Calculated properties

Calculations on HfVPtS₆ in P3m1, trigonal with PBEsol yield a net spin moment of 0.12 μB/atom.
Calculations on Fe₂Co in Fd3̄m, cubic with r2SCAN yield a net spin moment of 2.42 μB/atom.
With LDA, we obtain for MgFePt₂ in P4/mmm, tetragonal (under biaxial strain of +1% in the (001) plane) a net spin moment of 0.86 μB/atom.
With HSE06, we obtain for Cu₂MnI₄ in I4̄2m, tetragonal a net spin moment of 0.00 μB/atom.
Measurements on HfCo2Ga (Fm-3m) find a saturation moment per atom of 0.15 μB. Calculations on Heusler HfCo₂Ga with HSE06 yield a net spin moment of 0.73 μB/atom.
Calculations on Ti4CoAg in P4/mmm with r2SCAN+rVV10 yield a net spin moment of 0.09 μB/atom.
With LDA, we obtain for Fe2PtPd in P4/mmm (+0.8% biaxial strain in the (001) plane) a net spin moment of 1.56 μB/atom.
Calculations on FeNi₂Te₃ in R3̄c, rhombohedral with r2SCAN yield a net spin moment of 0.39 μB/atom.